First-principles data

compound & space group & experiment & method & formation energy from the elements [eV/atom] \\
\hline
zinc-blende AlAs & F-43m & formation enthalpy -120 kJ/mol (298 K, thermochemical tables) & HSEsol & -0.61 \\
tetragonal Heusler Rh₂FeSn & - & - & B3LYP & -0.49 \\
orthorhombic LaNi₁₂B₆ & Cmc2₁, no. 36 & - & r²SCAN+D4 & -0.42 \\
triclinic Tl₄Ta₂S₁₁ & P-1, no. 2 & - & OFR2 & -0.62 \\
tetragonal LiGdF₄ & I4₁/a, no. 88 & - & BEEF-vdW & -3.86 \\
A15 Nb3Al & Pm-3n & formation enthalpy -77 kJ/mol (powder, 298 K, Knudsen effusion vapour pressure) & vdW-DF-cx & -0.17 \\
eitelite Na₂Mg(CO₃)₂ & - & - & LDA & -2.16 \\
monoclinic MnSiO₃ & P2₁/c, no. 14 & MnSiO3 (amorphous): formation enthalpy -307.2 kcal/mol (298 K, glassy) & r²SCAN0 & -2.77 \\
V2CAs & P63/mmc & - & MS2 & -0.58 \\
FeB-type HfSi & - & formation enthalpy -34 kcal/mol (298 K, listed as formation energy) & optB88-vdW & -0.73 \\
bixbyite Gd₂O₃ & - & formation enthalpy -1818 kJ/mol & RPBE & -3.30 \\
Nb3Se5Cl7 & P21/m & - & vdW-DF3-opt2 & -1.13 \\